Calculated properties

[PBE0@PBE] Cs2TeI6 in Fm-3m, +1.2% shear strain between [110] and [001]: calculated VBM–CBM gap = 2.4 eV; vs expt.: unstrained Cs2TeI6 (Fm-3m): optical gap 1.59 eV (UV-vis reflectance)
[HSE06@PBE] Hf4SO7 in No. 1, -2% [010] uniaxial strain: calculated VBM–CBM gap = 4.8 eV
[GW (G0W0 from PBE)] wurtzite SiGe in P63mc: calculated VBM–CBM gap = 0.9 eV; vs expt.: Si0.5Ge0.5 (alloy, amorphous): optical gap 1.45 eV (film, hydrogenated a-Si,Ge:H, about 50 at.% Ge, glow discharge, Tauc plot)
[DFT-LDA] fluorite-type PtGa2, +1.6% (001) biaxial strain, out-of-plane dimension fixed: calculated VBM–CBM gap = 0.0 eV; vs expt.: unstrained PtGa2 (CaF2 type, Fm-3m): band gap 0 eV (a metal, no gap)
[DFT (PBEsol)] Ba2TiVO6 in No. 123: calculated VBM–CBM gap = 0.0 eV
[DFT (PBE)] BaCaTiNbO6 in No. 99, 10 GPa: calculated VBM–CBM gap = 0.0 eV
[LAK] Ni3Ag2CuSn2 in No. 25, (001) in-plane biaxial strain of +3%: calculated VBM–CBM gap = 0.0 eV
[rev-vdW-DF2] HfZrC2 in No. 166: calculated VBM–CBM gap = 0.0 eV
[DFT (r2SCAN)] SnCdSe2 in No. 123, +2.4% strain along [001], no Poisson relaxation: calculated VBM–CBM gap = 0.0 eV
[DFT (r2SCAN)] L10 iron platinum, 1.5 GPa: calculated VBM–CBM gap = 0.0 eV
[DFT (PBEsol)] CsLuF4 in No. 166, at the lattice parameters of RbLuF4 (remark: doubtful): calculated VBM–CBM gap = 7.1 eV
[optB88-vdW+U] Mn4Se3Te in No. 25, -1.2% [100] uniaxial strain: calculated VBM–CBM gap = 1.0 eV
[HSEsol] Ag3CuBr4 in No. 166: calculated VBM–CBM gap = 1.6 eV
[DFT-LDA] gallium(II) sulfide in No. 166: calculated VBM–CBM gap = 1.2 eV; vs expt.: GaS (3-layer polytype, R-3m): band gap 2.55 eV (film, room-temperature photoluminescence)
[WC] Ga2BP3 in P3m1: calculated VBM–CBM gap = 0.7 eV
[PBE0] cubic SrSnO3 in Pm-3m, at 10 GPa: calculated VBM–CBM gap = 4.7 eV; vs expt.: SrSnO3 (Pnma) at ambient pressure: band gap 4.16 eV
[DFT (PBEsol)] IrNiGeSi in No. 6, (001) in-plane biaxial strain of -2.25%: calculated VBM–CBM gap = 0.0 eV
[HSE06@PBE] InHgAsS3 in No. 9, (001) in-plane biaxial strain of -0.75%: calculated VBM–CBM gap = 1.4 eV
[PBEsol+D3(BJ)] silica in No. 227, (110) in-plane biaxial strain of -1%: calculated VBM–CBM gap = 5.5 eV; vs expt.: unstrained SiO2 (amorphous, fused silica): band gap 8.7 eV
[WC] WSSe, two-dimensional crystal: calculated VBM–CBM gap = 1.8 eV
[DFT (PBE)] HfSiO4 in R-3m (remark: doubtful): calculated VBM–CBM gap = 3.9 eV; vs expt.: HfSiO4 (amorphous): band gap 6.0 eV
[HSE06@PBE] CdSnO2 in No. 129: calculated VBM–CBM gap = 1.5 eV
[HSE06@PBE] zirconium silicate in No. 125: calculated VBM–CBM gap = 5.5 eV; vs expt.: ZrSiO4 (I41/amd): band gap 7.1 eV (estimate from synchrotron-excited luminescence spectra)
[GW (G0W0 from PBE)] cubic perovskite PbSnO3 in Pm-3m, at 2 GPa: calculated VBM–CBM gap = 2.9 eV; vs expt.: PbSnO3 (Fd-3m) at ambient pressure: band gap 2.8 eV (powder, UV-vis diffuse reflectance)
[DFT (PBEsol)] BaSb2 in No. 11, +1.5% [010] uniaxial strain: calculated VBM–CBM gap = 0.0 eV
[HSE06@PBE] K2SnGeBr6 in No. 6: calculated VBM–CBM gap = 3.4 eV
[HSE06@PBE] GeSi3O8 in No. 81, +1% [100] uniaxial strain: calculated VBM–CBM gap = 7.1 eV
[PBE+D3(BJ)] TiSnS3Se in No. 156, (0001) in-plane biaxial strain of -4.5%: calculated VBM–CBM gap = 0.0 eV
[HSE06@PBE] MgZr2O5 in No. 63, (001) in-plane biaxial strain of +1.5%: calculated VBM–CBM gap = 6.3 eV
[PBE+SOC] TaW6Mo in No. 10, +2% (001) biaxial strain, out-of-plane dimension fixed: calculated VBM–CBM gap = 0.0 eV
[rVV10] zinc oxide in No. 123, (001) in-plane biaxial strain of -2.4%: calculated VBM–CBM gap = 0.0 eV; vs expt.: unstrained ZnO (P63mc): band gap 3.24 eV (powder, diffuse reflectance)
[DFT (r2SCAN)] Ca3Ga8 in No. 71, (001) in-plane biaxial strain of +1%: calculated VBM–CBM gap = 0.0 eV